DFT results

Formula; Symmetry; Case; Method; Remark; Formation energy [eV/atom]; experiment
GaNiYb; Pnma; -; PET-OMat-S (machine-learned potential); -; -0.67; -
PtMg2; I4/mcm; -; PET-OMAD-S (machine-learned potential); -; -0.66; formation enthalpy = -196 kJ/mol (at 298 K, by solution calorimetry)
NiCaSb2; P4/nmm; -; r2SCAN+rVV10; -; -0.61; -
SnPb3; I-42d; -; r2SCAN; -; 0.09; -
La2Ba2SbAs; Cmcm; -; vdW-DF3-opt2; -; -0.95; -
Hg2CdBeTe4; I-4; -; MACE-MPA-0 (machine-learned potential); -; -0.29; -
Co2Te2ClBr; Pmm2; two-dimensional structure, 1 layer; r2SCAN+rVV10; -; -0.36; -
Rb2PdSe2; Immm; -; r2SCAN; -; -1.05; -
AlB4N4P; Cm; -; PET-OMat-S (machine-learned potential); -; -0.79; -
AlGa3Sc2N6; Cmmm; -; PBEsol; -; -0.92; -
Ru3HfSc2; P4/mmm; -; SCAN+rVV10; doubtful: it includes the strain energy of another functional's geometry; -0.77; -
In2Ca4O; I41/amd; -; SevenNet-0 (machine-learned potential); doubtful: it relaxed to a cell whose proportions differ from the given one's by over 8%; -1.20; -
In2Ga6AsPSb6; Imm2; -; PBEsol; -; -0.13; -
Zn3AuSr; I4mm; -; PET-OMat-S (machine-learned potential); -; -0.40; -
Cd3MgS2Te2; Cm; -; PBEsol; -; -0.65; -
Mg2GePbP4; I-4; -; MACE-MPA-0 (machine-learned potential); -; -0.19; -